Simulation summary

formula & symmetry & case & measured & functional & remark & volume [A^3/atom] \\
\hline
RuMo & R-3m & - & - & MACE-MPA-0 (machine-learned potential) & - & 14.9 \\
nickeline (NiAs) & P63/mmc & - & volume = 14.07 Å³/atom (diffraction) & optB88-vdW & - & 14.9 \\
monoclinic AlB$_3$N$_4$ & Cm, monoclinic & - & - & GGA-PBEsol & - & 7.0 \\
cubic NiSi$_2$ & Fm$\bar{3}$m, cubic & -2.25% uniaxial strain along [001] & unstrained NiSi2 (Fm-3m): volume = 13.17 Å³/atom (diffraction) & GGA-PBEsol & - & 13.0 \\
InN & - & at 3 GPa & InN (P63mc) at ambient pressure: volume = 15.39 Å³/atom (diffraction) & r²SCAN & - & 15.3 \\
tetragonal GeS2 & I-42d & - & volume = 22.88 Å³/atom (diffraction) & GGA-PBEsol & - & 23.3 \\
AlN & - & +1.5% uniaxial strain along [11-20] & unstrained AlN (P63mc): volume = 10.43 Å³/atom (diffraction) & TPSS & - & 10.6 \\
anti-La2O3-type Mg$_3$Sb$_2$ & - & at 3 GPa & Mg3Sb2 (P-3m1) at ambient pressure: volume = 26.18 Å³/atom (diffraction) & GGA-PBEsol & - & 24.4 \\
orthorhombic ordered Si$_{0.5}$Ge$_{0.25}$Sn$_{0.25}$ & Pmm2, orthorhombic & - & - & rev-vdW-DF2 & - & 24.8 \\
beta-Sn & I41/amd & +1% biaxial strain in the (001) plane & unstrained Sn (I41/amd): volume = 27.05 Å³/atom (diffraction) & r²SCAN & - & 27.9 \\
NaCl-type YSe & - & -2% biaxial strain in the (001) plane & unstrained YSe (Fm-3m): volume = 23.76 Å³/atom (diffraction) & GGA-PBE & - & 23.1 \\
alpha-MoB2 & P6/mmm & at 4 GPa & MoB2 (P6/mmm) at ambient pressure: volume = 8.36 Å³/atom (diffraction) & GGA-PBE & - & 8.7 \\
Al & - & at 20 GPa & Al (Fm-3m) at ambient pressure: volume = 16.41 Å³/atom (diffraction) & PBE+D4 & - & 13.5 \\
cubic TiNbMoRu & F$\bar{4}$3m, cubic & - & - & r²SCAN & - & 15.6 \\
trigonal CaAlSiH & P3m1, trigonal & - & - & GGA-PBE & - & 17.5 \\
O3-NaRhO$_2$ & - & - & volume = 10.75 Å³/atom (diffraction) & revPBE & - & 11.5 \\
Cu3Au-type NbIr$_3$ & - & - & volume = 14.75 Å³/atom (diffraction) & SCAN & - & 14.3 \\
tetragonal RhCuAl$_2$ & P4/mmm, tetragonal & - & - & GGA-PBEsol & - & 13.0 \\
cubic Li$_2$CuSb & F$\bar{4}$3m, cubic & - & - & GGA-PBEsol & - & 15.2 \\
cubic Be$_3$ZnSe$_4$ & P$\bar{4}$3m, cubic & - & - & PET-OMAD-S (machine-learned potential) & - & 18.2 \\
Sr3PbTe4 & Pm-3m & - & - & GGA-PBEsol & - & 35.6 \\
TlSe-type TlInSe$_2$ & - & - & volume = 27.77 Å³/atom (diffraction) & GGA-PBEsol & - & 27.2 \\
hexagonal AuAg$_2$Sn & P$\bar{6}$m2, hexagonal & - & - & r²SCAN & - & 19.5 \\
fluorite CaF$_2$ & - & - & volume = 13.50 Å³/atom (100 K, diffraction) & GGA-PBEsol & doubtful & 13.3 \\
cristobalite-type BAsO$_4$ & - & +1% biaxial strain in the (001) plane & unstrained BAsO4 (I-4): volume = 11.26 Å³/atom (diffraction) & PBE+D3(BJ) & - & 11.7 \\
trigonal ordered In$_{0.5}$Sc$_{0.5}$N & P3m1, trigonal & - & - & GGA-PBE & - & 15.2 \\
tetragonal IrPdSi$_2$ & P4/mmm, tetragonal & - & - & PET-OMat-S (machine-learned potential) & - & 13.9 \\
ε-Ti2N & P42/mnm & - & volume = 12.37 Å³/atom (diffraction) & LDA & - & 11.8 \\
cubic Li & Fm$\bar{3}$m, cubic & - & volume = 21.35 Å³/atom (diffraction) & LDA & - & 19.1 \\
B2 AuZn & - & - & volume = 15.58 Å³/atom (diffraction) & LDA & - & 14.9 \\
hexagonal CaPd$_5$ & P6/mmm, hexagonal & - & volume = 16.15 Å³/atom (diffraction) & PET-OMAD-S (machine-learned potential) & - & 17.5 \\
tetragonal NbZr$_2$CN$_2$ & I4mm, tetragonal & - & - & MACE-MPA-0 (machine-learned potential) & - & 12.1 \\